Ge5TeSe4 (Pm) was studied in DFT-r2SCAN, where its net spin moment equals 0.00 μB per atom.

Gd3MgAlSi3O10N2 (I41/a) was studied in DFT-r2SCAN (remark: the magnetic order is undecided), where its net spin moment equals 0.00 μB per atom.

Within DFT-r2SCAN, RhCuBe2 (P4/mmm) is found to have a net spin moment of 0.00 μB per atom.

Within DFT-r2SCAN, Pd2CuAl3 (P-3m1) is found to have a net spin moment of 0.00 μB per atom.

Within DFT-r2SCAN, MgMn6Ge6 (Cmmm) (remark: the magnetic order is undecided) is found to have a net spin moment of 0.00 μB per atom. Experimentally, MgMn6Ge6 (P6/mmm) has a saturation moment per atom of 0.9385 μB (polycrystal, in a saturating field, 5 K, magnetisation at 9 T).

BaSrInO3Cl (P4/nmm) was studied in r2SCAN+rVV10, where its net spin moment equals 0.00 μB per atom.

FeNi8Ga3 (P4/mmm) was studied in DFT-r2SCAN, where its net spin moment equals 0.43 μB per atom.

Within r2SCAN+rVV10, RbNa2TaP8 (P4/nnc) is found to have a net spin moment of 0.00 μB per atom.

TlZn6Be6AuS14 (R3) was studied in r2SCANh, where its net spin moment equals 0.00 μB per atom.

Within r2SCAN+rVV10, Si20S39 (P1) is found to have a net spin moment of 0.00 μB per atom.

KSr7Al4Nb4O24 (P-43m) was studied in DFT-r2SCAN, where its net spin moment equals 0.00 μB per atom.

HfTi2O6 (C2/m) was studied in r2SCAN+rVV10, where its net spin moment equals 0.00 μB per atom.

Within DFT-r2SCAN, SrF2 (Pnma) is found to have a net spin moment of 0.00 μB per atom.

Within DFT-r2SCAN, V3FePt2 (P4/mmm) is found to have a net spin moment of 0.00 μB per atom.

AgHgVO4 (C2/c) was studied in DFT-r2SCAN, where its net spin moment equals 0.00 μB per atom.

Within DFT-r2SCAN, TiNbCN (P4/mmm) is found to have a net spin moment of 0.00 μB per atom.

Within DFT-r2SCAN, Th3W4N12 (Amm2) is found to have a net spin moment of 0.00 μB per atom.

KBa2BiI2 (P-3m1) was studied in r2SCAN+rVV10, where its net spin moment equals 0.00 μB per atom.

Within DFT-PBEsol, calcite-type ScBO3 (R-3c) is found to have a net spin moment of 0.00 μB per atom.

Within DFT-r2SCAN, PaSiSe (Immm) is found to have a net spin moment of 0.00 μB per atom.

Within DFT-r2SCAN, NpB6O12 (R-3) (remark: the magnetic order is undecided) is found to have a net spin moment of 0.05 μB per atom.

Within r2SCAN+rVV10, CsZr12Ge12Sb8Te4 (Cmmm) is found to have a net spin moment of 0.00 μB per atom.

Cu2RuCl5 (Cm) was studied in revTPSS (remark: the magnetic order is undecided), where its net spin moment equals 0.12 μB per atom.

Within r2SCAN+D4, BiCu2SbS4 (P3m1) is found to have a net spin moment of 0.00 μB per atom.